First-principles data

ClIInNa [No. 160], pressure: 2 GPa
functional: r²SCANh
calculated band gap Eg: 2.88 eV

As2S3 (arsenic trisulfide) [No. 12], keeping the As2Se3 lattice
functional: PBE+D3(BJ)
calculated band gap Eg: 0.62 eV
experiment: unstrained As2S3 (amorphous): optical gap 2.4 eV (optical absorption and photoconductivity)

cesium potassium magnesium selenide (CsKMgSe2) [No. 115]
functional: vdW-DF-C09
calculated band gap Eg: 1.51 eV

Zn2InAlO5 [P63/mmc], +1% biaxial strain in the (0001) plane
functional: PBEsol
calculated band gap Eg: 1.58 eV

Sn4HfGe3 [P3m1]
functional: AM05
remark: doubtful: the gap is so narrow that the bands may be crossed or inverted
calculated band gap Eg: 0.05 eV

ordered Ge0.5Sn0.5BrI [No. 160]
functional: LDA
calculated band gap Eg: 1.60 eV

AlB2N3 [No. 156]
functional: HSE06
calculated band gap Eg: 4.90 eV

ordered In0.75Ga0.25Te0.5Se0.5 [No. 156], uniaxial [1-100] strain of -4.5%
functional: HSE03
calculated band gap Eg: 0.92 eV

Pb4S3SnTe2 [No. 107], +2% strain along the [110] axis, no transverse cell relaxation
functional: LDA
remark: doubtful: the gap is so narrow that the bands may be crossed or inverted
calculated band gap Eg: 0.13 eV

LaScO3 (lanthanum scandate) [No. 156], pressure: 2 GPa
functional: HSE06
calculated band gap Eg: 5.20 eV
experiment: LaScO3 (Pnma) at ambient pressure: band gap 6.0 eV (onset of optical conductivity)

ordered Sn0.25Ge0.75Te [No. 166], biaxial ε∥ = +2.4%, (10-10) plane
functional: LDA
calculated band gap Eg: 0.00 eV

ordered Ga1.5Al0.5O3 [No. 146]
functional: HSE06@PBE
calculated band gap Eg: 5.06 eV
experiment: Ga1.5Al0.5O3 (alloy, monoclinic beta, C2/m): band gap 5.15 eV (film, XPS energy loss onset)

Cu-Co-Ni compound Cu3Co2Ni [No. 164]
functional: PBE
calculated band gap Eg: 0.00 eV

B20 RhSn, uniaxial [110] strain of -1%
functional: LDA
calculated band gap Eg: 0.00 eV

CoNi3Ge2Si2 [Pm]
functional: PBEsol
calculated band gap Eg: 0.00 eV

rutile germanium dioxide, uniaxial [001] strain of -1.5%
functional: GW (G₀W₀@PBEsol)
calculated band gap Eg: 3.88 eV
experiment: unstrained GeO2 (rutile, P42/mnm): band gap 4.6 eV